Task: estimate the TPSSh result for Ca2BiSbO6 [R-3].
Answer: calculated largest gap near E<sub>F</sub> 3.466 eV and calculated E<sub>LUMO</sub> − E<sub>HOMO</sub> 3.466 eV

Task: estimate the HSE06+D3(BJ) result for the point defect O<sub>i</sub>[0] in In<sub>4</sub>Ga<sub>4</sub>Se<sub>7</sub>Te [Pm] (32 atoms per supercell).
Answer: calculated largest gap near E<sub>F</sub> 1.379 eV and calculated E<sub>LUMO</sub> − E<sub>HOMO</sub> 1.379 eV

Task: estimate the DD-RSH-CAM result for the point defect Sb<sub>Si</sub> in Mg<sub>2</sub>SiO<sub>4</sub> [Cmc2<sub>1</sub>] (substituted fraction x = 1/6) (remark: doubtful).
Answer: calculated largest gap near E<sub>F</sub> 3.222 eV
In the lab, undoped Mg2SiO4 (forsterite, Pnma) shows a band gap of 8.7 eV (300 K, normal-incidence specular reflectance).

Task: estimate the HSE06 result for Sn<sub>2</sub>Sb<sub>2</sub>Te<sub>5</sub> [P-3m1].
Answer: calculated largest gap near E<sub>F</sub> 0.526 eV and calculated E<sub>LUMO</sub> − E<sub>HOMO</sub> 0.526 eV

Q: What does LDA give for Mo substituting for V in V4Co5Sb5 [I-4] (1 in 8)?
A: The calculated largest gap near E<sub>F</sub> is 0.588 eV and the calculated E<sub>LUMO</sub> − E<sub>HOMO</sub> is 0.000 eV.

Task: estimate the HSE12 result for W substituting for Ag in orthorhombic AgCNS [Pnnm] (12.5% W) (remark: doubtful: a hybrid seldom loses a moment, so this one has probably kept a false state from its start).
Answer: calculated largest gap near E<sub>F</sub> 1.921 eV, calculated E<sub>LUMO</sub> − E<sub>HOMO</sub> 0.000 eV, total magnetization of the cell 0.000 μB and max. atomic spin moment m<sub>s</sub> 0.000 μB
In experiments on AgCNS (C2/c), the band gap is 3.4 eV (powder, nanostructure, diffuse reflectance).

Q: What does HSE06 give for the point defect Pd<sub>Ti</sub> in ecandrewsite (ZnTiO<sub>3</sub>) (substituted fraction x = 1/8)?
A: The calculated largest gap near E<sub>F</sub> is 3.696 eV and the calculated E<sub>LUMO</sub> − E<sub>HOMO</sub> is 3.696 eV.
As measured, undoped ZnTiO3 (R-3) has a band gap of 3.06 eV.

Q: What does HSE06 give for Tl<sub>2</sub>MnCl<sub>2</sub>Br<sub>4</sub> [I4/mmm] (remark: doubtful)?
A: The calculated largest gap near E<sub>F</sub> is 1.044 eV.

Task: estimate the r2SCAN result for the point defect Sn<sub>Al</sub> (next to 2 As and 2 P) in Ga<sub>2</sub>Al<sub>2</sub>PAs<sub>3</sub> [Amm2] (substituted fraction x = 1/8).
Answer: calculated largest gap near E<sub>F</sub> 1.320 eV and calculated E<sub>LUMO</sub> − E<sub>HOMO</sub> 0.000 eV

Q: What does sX-LDA give for Hf<sub>3</sub>GeO<sub>8</sub> [P2/m]?
A: The calculated largest gap near E<sub>F</sub> is 4.020 eV and the calculated E<sub>LUMO</sub> − E<sub>HOMO</sub> is 4.020 eV.

Q: What does HSE06 give for CaPb<sub>7</sub>Se<sub>8</sub> [P4/mmm] (distant dopant pair)?
A: The calculated largest gap near E<sub>F</sub> is 0.833 eV and the calculated E<sub>LUMO</sub> − E<sub>HOMO</sub> is 0.833 eV.

Q: What does PBE0 give for the point defect Sb<sub>Bi</sub> (6-fold site) in pilsenite (Bi<sub>4</sub>Te<sub>3</sub>) [R-3m] (x_Sb = 25%) (remark: doubtful)?
A: The calculated largest gap near E<sub>F</sub> is 0.820 eV and the calculated E<sub>LUMO</sub> − E<sub>HOMO</sub> is 0.820 eV.

Task: estimate the r2SCANh result for the point defect Va<sub>Ca</sub>[0] (site 2 of 2) in Ca<sub>3</sub>MgO<sub>4</sub> [P4/mmm] (32 atoms per supercell).
Answer: calculated largest gap near E<sub>F</sub> 4.138 eV, calculated E<sub>LUMO</sub> − E<sub>HOMO</sub> 0.000 eV, total magnetization of the cell 2 μB and max. atomic spin moment m<sub>s</sub> 0.685 μB

Task: estimate the HSE06 result for the point defect Se<sub>Sb</sub> (site 3 of 4) in ordered GaAs<sub>0.375</sub>Sb<sub>0.625</sub> [Amm2] (substituted fraction x = 1/10).
Answer: calculated largest gap near E<sub>F</sub> 0.511 eV and calculated E<sub>LUMO</sub> − E<sub>HOMO</sub> 0.000 eV

Task: estimate the HSE06 result for Mg<sub>2</sub>ZnBN<sub>3</sub> [P6<sub>3</sub>/mmc].
Answer: calculated largest gap near E<sub>F</sub> 2.096 eV and calculated E<sub>LUMO</sub> − E<sub>HOMO</sub> 2.096 eV

Q: What does HSE06+D3(BJ) give for the point defect As<sub>Se</sub> (site 1 of 7) in In<sub>5</sub>Ga<sub>3</sub>TeSe<sub>7</sub> [Pm] (x_As = 7.14%)?
A: The calculated largest gap near E<sub>F</sub> is 0.786 eV and the calculated E<sub>LUMO</sub> − E<sub>HOMO</sub> is 0.000 eV.

Task: estimate the B3LYP result for CsMnTe<sub>2</sub> [P-1].
Answer: calculated largest gap near E<sub>F</sub> 0.520 eV, calculated E<sub>LUMO</sub> − E<sub>HOMO</sub> 0.520 eV and max. atomic spin moment m<sub>s</sub> 4.043 μB

Q: What does PBEsol give for Lu substituting for La in La2Zr2O7 [Fd-3m] (1 in 8)?
A: The calculated largest gap near E<sub>F</sub> is 3.817 eV and the calculated E<sub>LUMO</sub> − E<sub>HOMO</sub> is 3.817 eV.

Task: estimate the PBEsol result for the point defect P<sub>O</sub> (site 1 of 14) in La<sub>2</sub>Si<sub>2</sub>O<sub>7</sub> [P1] (substituted fraction x = 1/28).
Answer: calculated largest gap near E<sub>F</sub> 2.251 eV and calculated E<sub>LUMO</sub> − E<sub>HOMO</sub> 0.662 eV

Task: estimate the PBEsol result for the point defect Zr<sub>Ti</sub> in Ruddlesden-Popper Sr<sub>2</sub>TiO<sub>4</sub> (substituted fraction x = 1/5).
Answer: calculated largest gap near E<sub>F</sub> 2.127 eV and calculated E<sub>LUMO</sub> − E<sub>HOMO</sub> 2.127 eV
Measurements on undoped Sr2TiO4 (K2MgF4-type layered perovskite, I4/mmm) find a band gap of 3.46 eV (powder, diffuse reflectance spectroscopy).

Q: What does B3LYP give for SrZnO2 [Pna21]?
A: The calculated largest gap near E<sub>F</sub> is 3.945 eV and the calculated E<sub>LUMO</sub> − E<sub>HOMO</sub> is 3.945 eV.
Experiment gives SrZnO2 (Pnma) a band gap of 3.95 eV (nanostructure, optical absorption edge).

Task: estimate the HSE06 result for Al substituting for Ge in Ca2GeO4 [Fddd] (1 in 6).
Answer: calculated largest gap near E<sub>F</sub> 4.418 eV, calculated E<sub>LUMO</sub> − E<sub>HOMO</sub> 0.640 eV, total magnetization of the cell 1 μB and max. atomic spin moment m<sub>s</sub> 0.210 μB

Task: estimate the r2SCAN+rVV10 result for the point defect Va<sub>Co</sub>[0] in CoCNO<sub>2</sub>H<sub>5</sub>Cl<sub>2</sub> [C2/c] (48 atoms per supercell) (remark: doubtful).
Answer: calculated largest gap near E<sub>F</sub> 0.643 eV and calculated E<sub>LUMO</sub> − E<sub>HOMO</sub> 0.091 eV

Task: estimate the HISS+SOC result for MgHg<sub>2</sub>Zn<sub>3</sub>Te<sub>6</sub> [P3m1].
Answer: calculated largest gap near E<sub>F</sub> 1.216 eV and calculated E<sub>LUMO</sub> − E<sub>HOMO</sub> 1.216 eV